Task: estimate the PET-OMAD-S (machine-learned potential) result for vanadium gallium carbide (V3GaC2) (P63/mmc).
Answer: bulk modulus B0 192 GPa

Q: What does HISS give for intermetallic Mg5Zn (R32)?
A: The mean density of states in a window of roughly ±0.2 eV centred on EF is 0.295 states/eV per atom.

Q: What does HSE06 give for Y3ZnCu2 (P4/mmm)?
A: The lowest q = 0 optical phonon frequency ν_opt (minus sign if imaginary) is 71.48 cm-1.

Q: What does DD-RSH-CAM give for magnesium zinc oxide (MgZnO2) (R3m) (under an applied pressure of 5 GPa)?
A: The calculated lowest direct bandgap is 5.183 eV.
In experiments on MgZnO2 (alloy, P63mc), the band gap is 4.5 eV (film).

Q: What does GFN1-xTB (tight binding) give for AlAs2B4P3 (R3m) (under an applied pressure of 6 GPa) (remark: without LO-TO splitting)?
A: The top zone-centre optical mode is 754 cm-1.

Task: estimate the PET-OMAD-S (machine-learned potential) result for AuSiAs (R3m).
Answer: C44 20.09 GPa and Poisson's ratio νH in the Hill approximation 0.284

Task: estimate the LDA (VWN) result for Re2SSe3 (P-3m1).
Answer: calculated energy band gap 0.0 eV

Task: estimate the mBEEF result for MgPb3SnS5 (R3m).
Answer: ΔHf -0.7 eV/atom

Q: What does HSE06 give for 4H-SiC (P63mc) (+3% shear strain between [0001] and [1-100])?
A: The mean nearest-neighbour (NN) spacing is 1.874 Å, the minimum distance from C to its nearest neighbors is 1.871 Å and the maximum distance from C to its first-shell neighbors is 1.894 Å.

Task: estimate the N12-SX result for potassium hafnium hydride (K2HfH6) (P-62m).
Answer: calculated lowest direct bandgap 5.357 eV

Q: What does r2SCAN give for SrCdCu4O6 (Pmm2) (+3.6% biaxial strain in the (001) plane)?
A: The lowest q = 0 optical phonon frequency ν_opt (minus sign if imaginary) is 53.45 cm-1.

Q: What does PET-MAD-S 1.6 (machine-learned potential) give for barium lead sulfide (BaPbS2) (Pm)?
A: The isotropic shear modulus μ (Hill approximation) is 16.60 GPa, the modulus of elasticity (Hill average) is 42.97 GPa, the Poisson's ratio νH in the Hill approximation is 0.295, the longitudinal sound velocity vl (polycrystalline) is 3.224 km s⁻¹, the transverse elastic wave velocity in the polycrystal is 1.740 km s⁻¹ and the Debye temperature derived from elastic moduli is 184.2 K.

Q: What does PBEsol give for BiF2O6S2Sb (Pm) (remark: doubtful: the cell and its end members may not have kept one structure)?
A: The alloy formation enthalpy from the P21/m parent compounds BiSO3F and SbSO3F is 4.927 meV/atom.

Task: estimate the PBEsol result for intermetallic HfTaWMo (Pmmm).
Answer: bulk modulus B0 214 GPa

Q: What does r2SCAN give for Heusler HfPd2Sn?
A: The calculated energy band gap is 0.0 eV.

Q: What does LDA give for At6F3La2Y (Cm)?
A: The orientationally averaged effective hole mass (harmonic average) is 0.468 m_e.

Task: estimate the PBEsol result for Ca2SSe2Sr (Immm) (remark: doubtful).
Answer: average electron effective mass 0.38 m_e

Task: estimate the r2SCAN result for In2GaAl2Sb5 (R3m) (remark: without LO-TO splitting).
Answer: top zone-centre optical mode 321 cm-1

Q: What does HSE06 give for intermetallic PtIn4 (Pm-3m) (remark: doubtful: it includes the strain energy of another functional's geometry)?
A: The ΔHf is -0.2 eV/atom.

Task: estimate the PBEsol result for strontium platinum germanide (SrPtGe3) (I4mm) (+3.6% [001] uniaxial strain).
Answer: V/N 20 Å^3/atom

Q: What does r2SCAN give for LuCuS2 (P3m1) (remark: without LO-TO splitting)?
A: The top zone-centre optical mode is 347 cm-1.

Q: What does TPSS give for zirconium niobium aluminum carbide (ZrNbAlC) (P-6m2)?
A: The ΔHf is -0.7 eV/atom.

Task: estimate the PET-OMat-S (machine-learned potential) result for InAl2P2Sb (Cm).
Answer: Debye temperature derived from elastic moduli 334.7 K

Task: estimate the mBJ result for AlBa2O6Sb (Fm-3m).
Answer: calculated energy band gap 2.9 eV

Task: estimate the PBEsol result for δ-NOTa (biaxially strained by +1.5% in the (001) plane).
Answer: lowest q = 0 optical phonon frequency ν_opt (minus sign if imaginary) 81.54 cm-1, one-third of the trace of the high-frequency dielectric tensor 7.610 and n_avg (long-wavelength limit, mean over directions) 2.759

Q: What does optB86b-vdW give for Zn2P (C2/m)?
A: The mean density of states in a window of roughly ±0.4 eV centred on EF is 0.291 states/eV per atom.

Task: estimate the PBEsol result for Cs6OTe2 (P-3m1).
Answer: lowest q = 0 optical phonon frequency ν_opt (minus sign if imaginary) 18.89 cm-1, one-third of the trace of the high-frequency dielectric tensor 4.660, n_avg (long-wavelength limit, mean over directions) 2.159 and signed birefringence (nε − nω) 0.010

Task: estimate the r2SCAN result for MgInAlO4 (R3m) (+3% uniaxial strain along [0001]).
Answer: V/N 11 Å^3/atom

Q: What does PBEsol give for Cl2HfI4K2 (C2/m) (-1.2% [001] uniaxial strain) (remark: without LO-TO splitting)?
A: The top zone-centre optical mode is 291 cm-1.

Task: estimate the r2SCAN result for intermetallic ZrTaW8 (P-1).
Answer: lowest q = 0 optical phonon frequency ν_opt (minus sign if imaginary) 130.5 cm-1

Q: What does r2SCAN give for Be2Bi3SbSi2 (C2)?
A: The V/N is 27 Å^3/atom.

Q: What does HISS give for strontium calcium gallium arsenide (Sr3Ca3Ga4As8) (C2)?
A: The calculated energy band gap is 1.6 eV.